Computed values

Calculations on a (100)-oriented surface of tetragonal La$_{2}$Ni$_{2}$Ga (space group P4/mbm) (10.8 Å film) with hybrid DFT (HSE06) (remark: doubtful: it includes the strain energy of another functional's geometry) yield a surface energy of 1.12 J/m2. With TASK, we obtain for SrGaAlSe4 (strontium gallium aluminum selenide) (space group P4/nbm, no. 125) a calculated band gap of 2.92 eV. Calculations on a (0001)-oriented surface of hexagonal HfGe$_{2}$ (space group P6$_{2}$22) (21.0 Å film) with v2-sregTM yield a work function of 3.82 eV. Calculations on a $\mathrm{Cr_{Cd}}$ center in orthorhombic Cu$_{2}$CdSiS$_{4}$ (space group Pmn2$_{1}$) (1 in 4) with DFT-PBEsol yield a substitution energy of 1.09 eV. Calculations on triclinic NbPtS$_{2}$Te$_{2}$ (space group P1) with DFT (LDA) yield a density of states within about 0.4 eV of the Fermi level of 0.552 states/eV per atom. With DFT (r2SCAN), we obtain for monoclinic HfZrCoAs (space group P2$_{1}$/m) a density of states within about 0.2 eV of the Fermi level of 0.641 states/eV per atom. With r2SCAN+D3(BJ), we obtain for an atomically thin sheet of trigonal GeBiTe$_{3}$ (space group P-31m) (1 layer) an electron effective mass of 0.13 m_e. With DFT (r2SCAN), we obtain for Pt substituting for Cu in AgCuAl6 (space group Fm-3m) (1 in 4) a lattice constant a of 7.936 Å, a mean distance from the doped site to its 12 nearest neighbours of 2.811 Å and a change in volume per atom of -0.007 %. Calculations on orthorhombic La$_{4}$SSe$_{5}$ (space group Immm) with DFT-PBEsol (remark: doubtful) yield a hole mass (harmonic mean over directions) of 0.698 m_e. Calculations on trigonal SnSiGe$_{2}$ (space group P3m1) with revTPSS yield a density of states within about 0.4 eV of the Fermi level of 0.120 states/eV per atom. Calculations on a neutral Ti-on-Mo antisite in Ti5MoC4Si2 (space group P3m1) (48-atom cell, from the pure elements) with SevenNet-l3i5 (machine-learned potential) yield a formation energy of -1.57 eV. With DD-RSH-CAM, we obtain for a $\mathrm{N_{O}}$ center in trigonal SrZnO$_{2}$ (space group P3$_{1}$21) (1 in 18) (remark: doubtful) a calculated widest gap near the Fermi level of 4.092 eV. In the lab, SrZnO2 (Pnma) shows a band gap of 3.95 eV (nanostructure, optical absorption edge). With WC, we obtain for tetragonal RhPt$_{6}$Au (space group P4/mmm) a density of states within about 0.4 eV of the Fermi level of 1.494 states/eV per atom. With hybrid DFT (HSE06), we obtain for tetragonal Zr$_{2}$TiGe$_{2}$ (space group P4/mbm) a density of states within about 0.4 eV of the Fermi level of 0.641 states/eV per atom. Calculations on a $\mathrm{Zr_{Ta}}$ center (next to 6 Nb, 6 Ta and 2 W) in monoclinic Ta$_{5}$Nb$_{5}$W$_{2}$ (space group C2/m) (1 in 15) with HISS yield a density of states within about 0.4 eV of the Fermi level of 0.924 states/eV per atom. With r2SCAN+rVV10, we obtain for monoclinic Ni$_{2}$Ge$_{3}$O$_{8}$ (space group C2/m) a magnetic moment of 0.31 μB/atom. Calculations on a $\mathrm{Sn_{Ti}}$ center in tetragonal TiAu$_{2}$ (space group I4/mmm) (11.1% Sn) with PBEsol+DMFT yield a largest lasting moment of a d shell in the paramagnet of 0.483 μB and a largest instantaneous moment of a d shell of 1.690 μB. With HISS, we obtain for a $\mathrm{Ru_{Co}}$ center in tetragonal CoPtNi$_{2}$Al$_{2}$ (space group P4mm) (1 in 4) a density of states within about 0.4 eV of the Fermi level of 0.300 states/eV per atom, a spin polarisation near the Fermi level of 1.26 %, a net spin moment of the cell of 6.473 μB and a largest spin moment on one atom of 1.933 μB. With DFT (r2SCAN), we obtain for orthorhombic Al$_{5}$Sb$_{3}$Te$_{3}$ (space group Pmm2) a calculated widest gap near the Fermi level of 1.168 eV and a calculated gap between filled and empty levels of 1.168 eV. Calculations on a (10-10)-oriented surface of hexagonal Sc$_{2}$ZrO (space group P6$_{3}$/mmc) (8.2 Å film) with hybrid DFT (HSE06) yield a calculated band gap of 0.00 eV. With DFT-PBEsol, we obtain for a vanadium-on-titanium substitution in orthorhombic CdTiO$_{3}$ (space group Pmc2$_{1}$) (1 in 8) a calculated widest gap near the Fermi level of 1.674 eV and a calculated gap between filled and empty levels of 0.037 eV. Measurements on undoped CdTiO3 (phase not stated) find a band gap of 2.8 eV. With DFT-PBEsol, we obtain for Cd substituting for Sn in MoSn2 (space group I4/mcm) (1 in 16) a substitution energy of 1.03 eV. With HISS, we obtain for a $\mathrm{V_{Si}}^{0}$ center (site 1 of 2) in a sheet of SiAs$_{2}$ (48-atom cell) a calculated widest gap near the Fermi level of 0.896 eV and a calculated gap between filled and empty levels of 0.750 eV. With HISS, we obtain for tetragonal Ni$_{7}$Ge$_{2}$Si (space group I4/mmm) a density of states within about 0.2 eV of the Fermi level of 0.276 states/eV per atom.